Calculated properties

At the r2SCANh level, GeAs (C2/m) shows a calculated smallest valence-to-conduction band separation at the same k-point of 1.55 eV, a calculated band gap including spin-orbit coupling of 1.54 eV, a density of 4.84 g/cm^3 and an E_compound − E_competing phases of 14 meV/atom. Experiment gives GeAs (monoclinic layered, C2/m) a band gap of 0.8 eV (single crystal, 77 K, scanning tunnelling spectroscopy). Experiment gives GeAs (tetragonal high-pressure phase (distorted NaCl), quenched, I4mm) a density of 6.1 g/cm³ (X-ray density).
According to DFT-r2SCAN, a (241)-oriented Cu3NiO6 surface (Cmmm, No. 65) (remark: perhaps lowered by a distortion) has a surface energy of 1.01 J m⁻².
According to DFT (LDA), Cu2Te (C2/m, No. 12) has a magnetic moment per atom of 0.00 Bohr magnetons per atom.
At the DFT-r2SCAN level, a (001)-oriented LiTa3Os4 surface (I4/mmm, No. 139) shows a surface energy of 3.09 J m⁻².
At the DFT-r2SCAN level, the (001) surface of β′-MoO3 (P21/c) (on: anion) shows an adsorption energy of atomic hydrogen on a surface anion of -0.70 eV.
At the DFT-PBEsol level, Ba2ZnHfGeO3 (P4/nmm, No. 129) shows a mean atomic volume of 17.6 Å^3/atom.
According to r2SCAN+rVV10, FeZr6Br12 (R-3, No. 148) (remark: the magnetic order is undecided) has a magnetic moment per atom of 0.11 Bohr magnetons per atom.
At the r2SCAN+rVV10 level, alpha-SrHfSe3 shows a mean atomic volume of 26.1 Å^3/atom.
At the RPBE level, a (001)-oriented Pt19Ag6Au5B4 surface (Cm, No. 8) shows an energy of carbon adsorption with the revised Perdew–Burke–Ernzerhof (RPBE) functional of 3.82 eV, a *CH3 adsorption energy ΔE from RPBE of 0.94 eV and a RPBE adsorption energy of C relative to that of CH3 of 2.89 eV.
According to r2SCAN+U, the (110) surface of CaCu2O4 (I41/a) has a surface energy of 1.49 J m⁻².
According to DFT-r2SCAN, B at an interstitial site in LaPt3 (Pm-3m, No. 221) has a binding energy (BE) of one additional B atom of 2.12 eV, a ΔV_rel(B_i) of 7.8 Å^3 and a M_tot(host cell + one B atom) − M_tot(host cell) of 0.00 μB.
According to HSE06+D3, HgGaBS4 (I-4) has a calculated smallest valence-to-conduction band separation at the same k-point of 2.88 eV, a calculated band gap including spin-orbit coupling of 2.63 eV, a density of 5.22 g/cm^3 and an E_compound − E_competing phases of -7 meV/atom.